DFT results

[r²SCAN+rVV10] Na2InBi in Fm-3m, cubic: density = 5.71 g/cm³, energy above competing phases = 81 meV/atom, cohesive energy = 2.17 eV/atom, states at Fermi level = 0.02 per eV per atom
[PBEsol] (010) SrLa3Ni2N4 surface in Amm2, orthorhombic: work function = 2.65 eV
[r²SCAN+rVV10] CuAuGeSe3 in Pna21, orthorhombic: formation energy = -0.15 eV per atom
[r²SCAN+U] La2O2(N2)(NO3)2 in C2/m: magnetic moment = 0.00 μB per atom
[r²SCAN+rVV10] K3Hg(NO2)4(NO3) in Pnma: density = 3.28 g/cm³, energy above competing phases = 107 meV/atom, cohesive energy = 3.75 eV/atom
[AFQMC on cohesion (with the RPA's size correction)] rock-salt LiI: cohesive energy by AFQMC = 2.94 eV per atom, share of the cohesive energy that comes from correlation = 31 %; vs lab value: cohesive energy = 128.5 kcal/mol
[HSE06] NiCO3·5H2O in P-1, triclinic: calculated least direct gap = 5.53 eV
[r²SCAN+rVV10] Ba2SmMgN3 in P21/m, monoclinic: volume = 21.6 Å³ per atom
[r²SCAN+rVV10] YZr2Te3 in Pmm2: density = 7.06 g/cm³, energy above competing phases = 58 meV/atom, cohesive energy = 5.18 eV/atom, states at Fermi level = 0.25 per eV per atom
[r2SCAN] Pd2AuGaO5 in P-1, triclinic: magnetic moment = 0.00 μB per atom
[r2SCAN] PtGaO2 in R-3m, rhombohedral: density = 11.00 g/cm³, energy above competing phases = 32 meV/atom, cohesive energy = 4.95 eV/atom, states at Fermi level = 0.12 per eV per atom
[r²SCAN+U+rVV10] Bi2FeO5 in P-1, triclinic: density = 8.69 g/cm³, energy above competing phases = 58 meV/atom
[r²SCAN+rVV10] Gd2SnO5 in P21/c, monoclinic: density = 8.39 g/cm³, energy above competing phases = 60 meV/atom, cohesive energy = 6.38 eV/atom
[r2SCAN] GeIr2O6 in P21/c, monoclinic: formation energy = -1.23 eV per atom
[r2SCAN] SrFeC in P21/c, monoclinic: volume = 17.1 Å³ per atom
[r2SCAN] NbMn6Os3 in R32: bulk modulus = 146 GPa
[Boltzmann equation in PET-MAD, on a structure that the potential relaxed and DFT didn't] RbK2LiGe2Si2 in Pnma, orthorhombic, temperature: 300: share of the lattice thermal conductivity that is tunnelling between modes at 300 K by the Boltzmann equation in a learned potential = 24.99 %, share of the heat-carrying phonons' scattering that is by four-phonon collisions at 300 K by the Boltzmann equation in a learned potential = 12.8 %, free path beyond which half of the heat is carried at 300 K by the Boltzmann equation in a learned potential = 9.0 nm, lattice thermal conductivity along a at 300 K by the Boltzmann equation in a learned potential = 0.61 W/(m K), lattice thermal conductivity along b at 300 K by the Boltzmann equation in a learned potential = 0.69 W/(m K), lattice thermal conductivity along c at 300 K by the Boltzmann equation in a learned potential = 0.41 W/(m K)
[r²SCAN+U] HgNiTi2O6 in R-3, rhombohedral (remark: the magnetic order is undecided): magnetic moment = 0.20 μB per atom
[r2SCAN] PuCmFe4 in R-3m, rhombohedral: formation energy = 0.02 eV per atom
[r2SCAN] (110) RuSb2O6 surface in P42/mnm, tetragonal: surface energy = 0.52 J/m²
[r2SCAN] ZrPd3 in Pm-3m: volume = 16.0 Å³ per atom; vs lab value: ZrPd3 (P63/mmc): volume = 15.74 Å³/atom (diffraction)
[r2SCAN] CaBiFeB2O7 in Cmm2, orthorhombic: magnetic moment = 0.00 μB per atom
[r2SCAN] Co2CuAl3 in P4/mmm, tetragonal: formation energy = -0.44 eV per atom
[r²SCAN+rVV10] Tm2GeTe4 in P2/c, monoclinic (remark: 4f levels left out): calculated least direct gap = 1.03 eV